Computed values

compound  symmetry  case  experiment  method  remark  result
NbMoAs2S4  R3m  -  -  r²SCAN  -  ρ 4.56 g/cm^3; energy relative to the most stable decomposition products 51 meV/atom; cohesive energy 4.47 eV atom⁻¹; total density of states (TDOS) at EF 0.30 per eV per atom
HF/trifluoroacetic acid at 135 °C and 20000 Pa  -  -  -  B3LYP-D3(BJ) saddle energies with OrbMol vibrations in Eyring rates  the pressure is the additive's, beside 1,000 Pa of HF  fractional contribution of the additive to the nitride etch rate 1; base-10 logarithm of the etch rate of the nitride in nm/min 0.40; common logarithm of the selectivity for the nitride 8.49
GdFeBr  P-3m1  -  -  r²SCAN+rVV10  the magnetic order is undecided  largest atom-resolved magnetic moment 7.25 Bohr magnetons; magnetisation μ0M 0.96 T; unsigned degree of spin polarisation at EF 61 %; energy of the lowest non-ferromagnetic order relative to the ferromagnetic state -145 meV per magnetic atom
MoS2: monolayer MoS2 with 3 O and 1 Si added, structure 87abb1  -  -  -  r²SCAN  -  energy relative to the starting structure -0.54 eV
Ba2P2S6  P21/c  interstitial H  -  the study of a defect (r²SCAN+rVV10, against HSE06's band edges)  -  defect formation energy at mid-gap under the most favorable growth conditions 1.87 eV
MgW2S7  C2  -  -  r²SCAN+rVV10  -  computed VBM–CBM gap 1.88 eV
In2GaAs3  I-4m2  -  -  HSE06+D3  -  computed VBM–CBM gap 0.76 eV
SmRuSi  P4/nmm  -  -  r²SCAN  -  E_form -0.85 eV atom⁻¹
molybdenum(VI) oxide  Ama2  -  MoO3 (orthorhombic alpha-MoO3, Pnma): smallest direct gap 3.2 eV (nanostructure, diffuse reflectance spectroscopy)  HSE  -  computed minimum direct energy gap 3.82 eV
Ir2BeSi  Fm-3m  -  -  GGA-PBE  -  computed VBM–CBM gap 0.00 eV
Zr8Pd4H  P-42m  no spin  -  r²SCAN  -  mean atomic volume 18.7 Å³ per atom
rhombohedral boron nitride  -  -  BN (F-43m): volume 5.91 Å³/atom (diffraction)  r²SCAN+D4  -  mean atomic volume 8.9 Å³ per atom
Cu deposited at 289 K and 0.001 ML/s on Pd(100) under −2% strain  -  -  -  PBE hop and exchange barriers with kinetic Monte Carlo  -  proportion of atoms entering the seed by place exchange 0.0 %
NiCuAl2  P4/mmm  -  -  r²SCAN  -  mean atomic volume 12.3 Å³ per atom
ZrSn3O8  P2  -  -  r²SCAN  -  ρ 6.61 g/cm^3; cohesive energy 5.49 eV atom⁻¹
Pb7PtI16  P-1  -  -  HSE  -  computed minimum direct energy gap 2.28 eV
Mn3GeC  Pm-3m  -  Mn3GeC (I4/mcm): volume 11.68 Å³/atom (diffraction)  r²SCAN  -  mean atomic volume 12.8 Å³ per atom
aluminum-doped 4H-SiC with a doping concentration of 10^20.4 cm⁻³, annealed at 1200 °C after growth at 2200 °C, an anion share of 1 and a hydrogen pressure of 10^−1 bar  -  -  -  VASP (PBEsol with hybrid band edges)  hydrogen from H2 or its compound with the anion, whichever gives it the lower chemical potential  log10 of the p-type carrier density in 1/cm³ 18.08; acceptor ionisation energy 0.354 eV; thermodynamic supersaturation 0.0354 eV
Si: silicon with 1 B added and 3 Si removed, in charge state −1, structure 183dfd  -  -  -  r²SCAN  -  energy relative to the starting structure -2.61 eV
H3CO–Si(O)(O)–Si–Cl surface dimer  -  -  -  GGA-PBE  -  combined strain and steric hindrance energy 0.73 eV per dimer; ionisation energy I 4.54 eV
PaCBr  P4/nmm  -  -  HSE  -  computed minimum direct energy gap 1.97 eV
Th4C3O  Pm-3m  -  -  GGA-PBE  -  E_form -0.94 eV atom⁻¹
Li2Pt  P6/mmm  (30-31) surface  -  r²SCAN  -  workfunction 2.92 eV
LaIrSi  I41md  -  -  r²SCAN  -  ρ 9.14 g/cm^3; energy relative to the most stable decomposition products 72 meV/atom; cohesive energy 6.26 eV atom⁻¹; total density of states (TDOS) at EF 0.43 per eV per atom
ScInS2  P63/mmc  -  -  r²SCAN+rVV10  -  mean atomic volume 22.1 Å³ per atom
CaBiO2Cl  R-3m  -  -  r²SCAN+rVV10  -  computed VBM–CBM gap 2.43 eV
Te–Sn in 15 µm of silicon, doped to 1e16 cm⁻³  -  -  -  VASP (PBE, full mesh)  -  E − E_VBM of the first defect level 0.551 eV; energy of the last level below the conduction-band edge 0.334 eV; base-10 logarithm of the dark current density -18.0 A/cm²
TlF  P213  -  -  r²SCAN+rVV10  -  magnetization M 0.00 μB per atom
H-lanthanum borate  P21/m  (110) slab  -  r²SCAN+rVV10  -  ionisation energy 6.13 eV
Ta2N3F  C2/m  -  -  PET-OMat, on slabs that it relaxed and DFT didn't  -  ⟨γ⟩_Wulff (MLIP-only slab relaxation) 0.51 J m⁻²; fraction of the equilibrium crystal shape covered by its dominant {hkl} family, from slabs relaxed only with a machine-learning potential 58 %; flatness of the Wulff construction from ML-relaxed slabs without DFT relaxation 2.24; equilibrium morphology elongation from slabs optimized solely with a machine-learned force field 1.46; Wulff shape sphericity from slabs relaxed only with a machine-learned potential 0.73
InP: the InP(110) surface with 2 O and 2 H added, and 3 In removed, structure 8d0389  -  -  -  Ours   (PBEsol)  -  energy relative to the starting structure -0.25 eV
CaPd2In  Fm-3m  -  -  GGA-PBE  -  magnetization M 0.00 μB per atom